Computed values

formula & space group & theory & remark & result & experiment \\
\hline
Cs2Hg6S7 & P42nm & rVV10 & - & volume 28.6 Å³/atom & volume = 27.62 Å³/atom (215 K, diffraction) \\
iron pyroborate (Fe$_{2}$B$_{2}$O$_{5}$) & P$\bar{1}$ & AM05 & - & spin moment of Fe 3.34 μB & - \\
barium magnesium tantalate (Ba$_{3}$MgTa$_{2}$O$_{9}$) & P$\bar{3}$m1 & r2SCAN meta-GGA & - & volume 13.7 Å³/atom & volume = 13.65 Å³/atom (diffraction) \\
cubic CsPbCl3 & Pm-3m & r2SCAN+D3 & - & calculated band gap 2.38 eV & - \\
Bi$_{2}$CdS$_{4}$ & C2/m & r2SCANh & - & lattice constant a 13.146 Å; lattice constant b 3.987 Å; lattice constant c 14.952 Å; cell angle β 115.64 degrees & a = 13.12, b = 3.986, c = 14.623 Å (single crystal, 296.2 K, single-crystal X-ray diffraction, on the paper's own axes) \\
monoclinic NaSbS2 & C2/c & HSE06, corrected for spin-orbit coupling & - & calculated band gap 1.60 eV & optical gap = 1.73 eV (at room temperature, by diffuse reflectance, on a powder) \\
ordered Ba$_{0.9}$Sr$_{0.1}$TiO$_{3}$ & P4 & revPBE+D3 & of the electrons alone, at long wavelengths & refractive index 2.45; birefringence 0.158 & - \\
face-centered cubic aluminum & - & BLYP & - & bulk modulus 55 GPa & bulk modulus = 70 GPa \\
alpha-diplatinum silicide & - & vdW-DF3-opt2 & - & volume 15.6 Å³/atom & volume = 15.49 Å³/atom (diffraction) \\
CePO4 & P21/c & BLYP & - & elastic constant C33 132 GPa; elastic constant C44 45.0 GPa; elastic constant C66 41.6 GPa & - \\
MgGa2S4 & C2/c & RPBE & - & volume 22.8 Å³/atom & volume = 20.81 Å³/atom (diffraction) \\
red bronze KMo$_{3}$O$_{9}$ & - & revPBE & - & volume 15.9 Å³/atom & volume = 13.59 Å³/atom (diffraction) \\
O'3-NaNiO2 & C2/m & RPBE & in its own antiferromagnetic order & net magnetic moment 0.00 μB/atom & - \\
pyrite iron disulfide & Pa$\bar{3}$ & HSE06+D3 & - & electronic permittivity 9.89 & electronic permittivity = 21.32 (infrared reflectivity oscillator fit) \\
ZnSb2O6 & P42/mnm & revPBE+D3 & - & lattice constant a 4.708 Å; lattice constant c 9.392 Å & a = 4.67, c = 9.24 Å (ordoñezite) \\
nickel carbonate (NiCO$_{3}$) & R$\bar{3}$c & vdW-DF-cx & - & lattice constant a 4.591 Å; lattice constant c 14.512 Å & a = 4.598, c = 14.723 Å (calcite type, 299 K, X-ray diffraction) \\
trirutile-type magnesium tantalate & - & HSE06+D3 & - & static dielectric constant 28.4 & static permittivity = 30.5 (powder, microwave dielectric measurement) \\
Ag2Mo2O7 & P-1 & r2SCAN+rVV10 & - & calculated band gap 1.97 eV & band gap = 2.63 eV (diffuse reflectance) \\
eulytite (bismuth orthosilicate) & - & HSE06+D3 & - & isotropic shear modulus 59.3 GPa; isotropic Young's modulus 140 GPa; isotropic Poisson's ratio 0.179; elastic constant C11 158 GPa; elastic constant C12 30.0 GPa; elastic constant C13 30.0 GPa & - \\
cesium arsenide (Cs$_{3}$As) & P6$_{3}$cm & HSE06 hybrid DFT & - & volume 48.9 Å³/atom & volume = 46.77 Å³/atom (293 K, diffraction) \\
hcp ruthenium & - & r2SCAN+D4 & - & longitudinal speed of sound 7.10 km/s; transverse speed of sound 4.12 km/s; Debye temperature 573 K & longitudinal speed of sound = 6.75 km/s (single crystal), transverse speed of sound = 3668 m/s (polycrystal, 293 K), Debye temperature = 600 K (hexagonal) \\
Sr2Co2O5 & Ima2 & DFT-LDA & - & volume 12.0 Å³/atom & volume = 13.36 Å³/atom (diffraction) \\
half-Heusler CoSbZr & - & revPBE & - & longitudinal speed of sound 5.42 km/s; transverse speed of sound 3.11 km/s; Debye temperature 383 K & longitudinal speed of sound = 5.488 km/s (half-Heusler, ceramic), transverse speed of sound = 3.192 km/s, Debye temperature = 399 K (from elastic constants, from measured speeds of sound) \\
C15 V$_{2}$Zr & - & vdW-DF3-opt2 & - & net magnetic moment 0.00 μB/atom & - \\